| Formula | Space group | System | Method | Remark | Result | measured |
|---|---|---|---|---|---|---|
| intermetallic CdIrNiPb | No. 216 | - | RPA@r2SCAN | - | formation enthalpy 0.23 eV/atom | - |
| LiBSe$_{2}$ | No. 122 | - | r2SCAN | - | length of lattice vector a 5.682 Å; c lattice constant 8.809 Å; ρ 4.103 g/cm3; mean nearest-neighbor separation 2.194 Å; smallest first-neighbour distance of lithium 2.543 Å; longest Li bond length in the first coordination shell 2.543 Å | - |
| intermetallic LaAu$_{4}$ | No. 139 | - | PET-OMAD-S (machine-learned potential) | - | K$_{0}$ 106 GPa | - |
| MgAg$_{2}$SnSe$_{3}$Te | No. 8 | - | PET-OMat-S (machine-learned potential) | - | atomic volume 29.7 Å³ per atom | - |
| lithium tantalum oxide (Li$_{3}$TaO$_{4}$) | No. 12 | under biaxial strain of -2% in the (001) plane | DD-PBE0 | - | calculated VBM–CBM gap 4.53 eV | unstrained Li3TaO4 (alloy, Fm-3m): band gap 4.65 eV |
| sodium gallium selenide (NaGaSe$_{2}$) | No. 122 | - | PBEsol | - | formation enthalpy -0.83 eV/atom | - |
| strontium calcium tin oxide (SrCaSn$_{2}$O$_{6}$) | No. 38 | - | r2SCAN | doubtful | hole effective mass (harmonic mean over directions) 3.290 m0 | - |
| intermetallic MoSn$_{2}$ | No. 140 | - | r2SCAN | - | length of lattice vector a 6.787 Å; c lattice constant 5.412 Å; ρ 8.882 g/cm3; mean nearest-neighbor separation 2.838 Å | - |
| Ta2Ge3 | I4/mmm | - | PBEsol | - | intrinsic resistivity at 300 K 40.0 μΩ cm | - |
| NiAgC4N4 | Cmcm | - | LDA | - | highest spin moment of any atom 0.000 μB | - |
| La2ZnSi | Fm-3m | - | r2SCAN | - | density of states within about 0.2 eV of the Fermi energy 0.596 states/eV per atom; ⟨v$_{F}$⟩ 4.151 10⁵ m/s; ħω_p (directional average) 3.835 eV; ⟨ρλ⟩ (orientational average) 19.48 10⁻¹⁶ Ω m² | - |
| LaScNi2Sn2 | P-3m1 | at 2 GPa | LDA | - | density of states within about 0.2 eV of the Fermi energy 0.504 states/eV per atom | - |
| KAlH2 | Cmcm | - | PBEsol | without LO-TO splitting | top zone-centre optical mode 1596 cm⁻¹ | - |
| strontium silver sulfide (SrAg$_{2}$S$_{2}$) | No. 164 | - | vdW-DF3-opt1 | - | calculated VBM–CBM gap 0.74 eV | - |
| intermetallic Ta$_{4}$Nb$_{4}$NiPd$_{3}$ | No. 107 | - | HISS | - | atomic volume 16.5 Å³ per atom | - |
| ZnGa2SiN4 | I-42m | on the lattice of ZnGa2GeN4 | DD-r2SCANH+SOC | - | calculated VBM–CBM gap 4.08 eV | - |
| B2 NiAl | No. 221 | - | PBEsol+DMFT | - | largest persistent d-electron local moment in the paramagnet 0.028 μB; maximum instantaneous local moment of a d shell 0.929 μB; mass enhancement m*/m 1.155 | - |
| cubic perovskite BaSiO$_{3}$ | - | - | HSE06 | - | ρ 6.590 g/cm3; mean nearest-neighbor separation 2.044 Å; length of lattice vector a 3.775 Å; mean bond length between the Ba site and its 12 nearest neighbours 2.669 Å | BaSiO3 (P212121): density 4.4 g/cm³ (given as specific gravity) |
| intermetallic Sr$_{2}$MgAg | No. 160 | - | r2SCAN+SOC | - | atomic volume 38.9 Å³ per atom | - |
| Mg2CoZn3 | R-3m | - | PET-OMat-S (machine-learned potential) | - | G$_{H}$ 44.91 GPa; isotropic Young's modulus in the Voigt–Reuss–Hill (VRH) scheme 113.2 GPa; second-order elastic constant C$_{11}$ 134.8 GPa; second-order elastic constant C$_{12}$ 54.02 GPa; second-order elastic constant C$_{13}$ 44.06 GPa; second-order elastic constant C$_{33}$ 157.5 GPa | - |
| NaLuPo$_{2}$ | No. 166 | - | TASK | - | calculated direct band gap 3.310 eV | - |
| SnSbAsO$_{6}$ | No. 149 | - | SOGGA | - | formation enthalpy -1.38 eV/atom | - |
| In$_{3}$GaSeS$_{3}$ | No. 6 | under biaxial strain of -3% in the (001) plane, other dimensions fixed | PET-OMat-S (machine-learned potential) | - | energy difference ΔE with respect to the unstrained lattice 6.332 meV atom⁻¹; average in-plane stress (σ$_{xx}$ + σ$_{yy}$)/2 (tensile > 0) -1.240 GPa | - |
| rubidium lanthanum silver iodide (Rb$_{2}$LaAgI$_{6}$) | No. 164 | - | PBEsol | - | atomic volume 42.1 Å³ per atom | - |